Calculated properties

Task: estimate the DFT (r2SCAN) result for YNb3O9 in Pmc2_1.
Answer: calculated lowest direct bandgap 3.32 eV

Task: estimate the hybrid DFT (HSE06) result for ZnIn2GeP4 in I-42m.
Answer: calculated lowest direct bandgap 1.74 eV and calculated E_g (with SOC) 1.70 eV

Q: What does hybrid DFT (HSE06) give for chalcopyrite CdGeAs2?
A: The calculated lowest direct bandgap is 0.44 eV, the mass density is 5.49 g/cm3 and the signed distance to the hull of all other phases (positive above) is -24 meV/atom.
As measured, it has a band gap of 0.53 eV (chalcopyrite, 298 K) and a density of 5.6 g/cm³ (chalcopyrite, 298 K, crystalline).

Q: What does hybrid DFT (HSE06) give for In3GaO6 in Ia-3?
A: The calculated lowest direct bandgap is 2.83 eV and the calculated E_g (with SOC) is 2.75 eV.

Task: estimate the hybrid DFT (HSE06) result for LaGaSe2 in R-3m.
Answer: calculated lowest direct bandgap 2.24 eV, mass density 5.12 g/cm3 and signed distance to the hull of all other phases (positive above) 157 meV/atom

Task: estimate the hybrid DFT (HSE06) result for SnSiTe3 in P2_1/c.
Answer: calculated lowest direct bandgap 1.64 eV

Q: What does hybrid DFT (HSE06) give for Zn2SeS in P-4m2?
A: The calculated lowest direct bandgap is 2.68 eV, the mass density is 4.67 g/cm3 and the signed distance to the hull of all other phases (positive above) is 11 meV/atom.

Q: What does DFT (r2SCAN) give for TiTaSbO6 in P-1?
A: The calculated lowest direct bandgap is 2.85 eV.

Task: estimate the hybrid DFT (HSE06) result for BaSr3Zr4Se12 in Pm.
Answer: calculated lowest direct bandgap 0.87 eV

Q: What does HSE06+D3 give for ZnGeAsP in I2_12_12_1?
A: The calculated lowest direct bandgap is 1.82 eV, the mass density is 4.92 g/cm3 and the signed distance to the hull of all other phases (positive above) is 6 meV/atom.

Q: What does hybrid DFT (HSE06) give for BaB4O7 in Pnma?
A: The calculated lowest direct bandgap is 8.54 eV.

Q: What does DFT (r2SCAN) give for Co2SiO4 in Pnma?
A: The calculated lowest direct bandgap is 1.28 eV.

Q: What does hybrid DFT (HSE06) give for Mg2Cd3Se5 in I-4m2?
A: The calculated lowest direct bandgap is 2.19 eV, the mass density is 4.64 g/cm3 and the signed distance to the hull of all other phases (positive above) is 4 meV/atom.

Q: What does DFT (r2SCAN) give for SrTb2O4 in Pnma (remark: 4f levels left out)?
A: The calculated lowest direct bandgap is 4.20 eV.

Task: estimate the r2SCANh result for BaSc2(SeO3)4 in P-1.
Answer: calculated lowest direct bandgap 5.45 eV, mass density 4.07 g/cm3 and signed distance to the hull of all other phases (positive above) -21 meV/atom

Q: What does hybrid DFT (HSE06) give for Pb7Bi4Se13 in C2/m?
A: The calculated lowest direct bandgap is 0.95 eV.
As measured, Pb7Bi4Se13 (C2/m) has a band gap of 0.23 eV (diffuse reflectance).

Q: What does hybrid DFT (HSE06) give for ZnSiAs2 in P-4m2?
A: The calculated lowest direct bandgap is 1.00 eV.
In the lab, ZnSiAs2 (chalcopyrite, I-42d) shows a smallest direct gap of 2.13 eV (298 K).

Task: estimate the DFT (r2SCAN) result for LiInGe2O6 in C2/c.
Answer: calculated lowest direct bandgap 3.46 eV

Task: estimate the hybrid DFT (HSE06) result for ZnRh2O4 spinel.
Answer: calculated lowest direct bandgap 2.90 eV
Experiment gives it a band gap of 2.2 eV (spinel, approximate).

Q: What does hybrid DFT (HSE06) give for NaScSi2O6 in C2/c?
A: The calculated lowest direct bandgap is 7.25 eV.

Task: estimate the hybrid DFT (HSE06) result for Bi2TeS2 in R3m.
Answer: calculated lowest direct bandgap 1.15 eV

Q: What does hybrid DFT (HSE06) give for Li2SO4 in P2_1/c?
A: The calculated lowest direct bandgap is 7.90 eV.

Q: What does hybrid DFT (HSE06) give for CaSn2P2 in P6_3/mmc?
A: The calculated lowest direct bandgap is 1.62 eV.

Q: What does hybrid DFT (HSE06) give for Na2SnS2 in Pnma?
A: The calculated lowest direct bandgap is 0.99 eV and the calculated E_g (with SOC) is 0.95 eV.